DFT results

| Compound | Symmetry | System | Functional | Remark | Volume [Å³ per atom] | experiment |
|---|---|---|---|---|---|---|
| PtNi3Ti4Ge4 | P-43m | - | r²SCAN | - | 16 | - |
| IrLaSb2 | P4/nmm | - | GGA-PBEsol | - | 24 | - |
| CaMgZn2Al2 | P-3m1 | - | GGA-PBEsol | - | 19 | - |
| YBa3 | Fm-3m | - | PET-OMat-S (machine-learned potential) | - | 53 | - |
| MoHfS3Te | P3m1 | - | LDA | - | 20 | - |
| Sr2STe | R-3m | - | PBEsol+D3(BJ) | - | 30 | - |
| ordered Ga0.5Al0.5As | P3m1 | +1.5% biaxial strain in the (0001) plane | GFN1-xTB (tight binding) | - | 23 | - |
| GaRh2CaSi | I4mm | at 5 GPa | HSE | - | 17 | - |
| In2Bi | P63/mmc | - | HISS+SOC | - | 29 | - |
| NiWO4 | P2/c | - | HSEsol | not the ground state | 10 | volume 10.65 Å³/atom (diffraction) |
| Lu3YO | Pm-3m | at 0.5 GPa | HSE12s | - | 23 | - |
| Zr2VB4 | Immm | -1.2% biaxial strain in the (001) plane | r²SCAN | - | 11 | - |
| Sc4YLa3S12 | Pm | - | r²SCAN | - | 22 | - |
| VIr3 | Pm-3m | - | WC | - | 14 | volume 13.85 Å³/atom (diffraction) |
| Ga2Se3 | Cmc2_1 | - | r2SCAN+D3(BJ)-ATM | - | 23 | Ga2Se3 (Cc): volume 24.56 Å³/atom (diffraction) |
| BiHgKBr3Cl3 | P1 | - | MACE-MPA-0 (machine-learned potential) | - | 37 | - |
| AlNaCs2Br6 | Fm-3m | - | r²SCAN | - | 32 | - |
| Sn2CdPbSe4 | P2/m | +1.6% biaxial strain in the (001) plane | BEEF-vdW | - | 29 | - |
| K5AuBi2 | R-3m | - | MACE-MPA-0+D3(BJ) (machine-learned potential) | - | 37 | - |
| ordered Al0.5In0.5GaNAs | Pm | - | GGA-PBEsol | - | 17 | - |
| ThLi2GeSe4 | P2/m | - | r2SCAN+SOC | - | 24 | - |
| ZnO | - | - | r2SCAN+D4 | - | 12 | volume 11.90 Å³/atom (298 K, diffraction) |
| NbSbP2O10 | P4mm | +1.6% biaxial strain in the (001) plane | GGA-PBEsol | - | 12 | - |
| HgVBr4 | C2/m | - | r2SCAN+D3(BJ) | not the ground state | 28 | - |